- WIn₂PO₈ (#65): r²SCAN atomic volume 11.0 Å³ per atom
- BaInP (P3m1): N12 atomic volume 30.3 Å³ per atom
- TaMo7 (Cmmm): r2SCAN+D3(BJ)-ATM atomic volume 15.8 Å³ per atom
- TaNb₆Pd (#200): MACE-MPA-0 (machine-learned potential) atomic volume 18.1 Å³ per atom
- sinoite (disilicon dinitride oxide): PET-OMAD-S (machine-learned potential) atomic volume 12.0 Å³ per atom [measured: volume = 11.81 Å³/atom (diffraction)]
- SrPt₂Cd₃ (#191): GGA-PBEsol atomic volume 21.4 Å³ per atom
- Ti₅Ga (#65), +3% uniaxial strain along [001]: GGA-PBEsol atomic volume 16.1 Å³ per atom
- GaAl₄N₅ (#87): GGA-PBEsol atomic volume 8.5 Å³ per atom
- CdGaAsS (R3m): r²SCAN atomic volume 23.9 Å³ per atom
- Mg₂HgZnTe₄ (#25): r2SCAN+rVV10 atomic volume 32.3 Å³ per atom
- Hf₂N₂Se (#194), +1.5% biaxial strain in the (0001) plane: GGA-PBEsol atomic volume 14.9 Å³ per atom
- platinum diantimonide (#58): PET-OMAD-S (machine-learned potential) atomic volume 23.4 Å³ per atom [measured: PtSb2 (Pa-3): volume = 22.28 Å³/atom (diffraction)]
- NiAs-type IrSn (P63/mmc), at 1.5 GPa: GGA-PBEsol atomic volume 19.0 Å³ per atom [measured: IrSn (P63/mmc) at ambient pressure: volume = 19.05 Å³/atom (diffraction)]
- SrRu₂GeAs (#107): HSE06 atomic volume 19.0 Å³ per atom
- barium phosphide (#164): rev-vdW-DF2 atomic volume 36.5 Å³ per atom
- TaTi₃Au₂ (#38): MS-PBEl atomic volume 17.0 Å³ per atom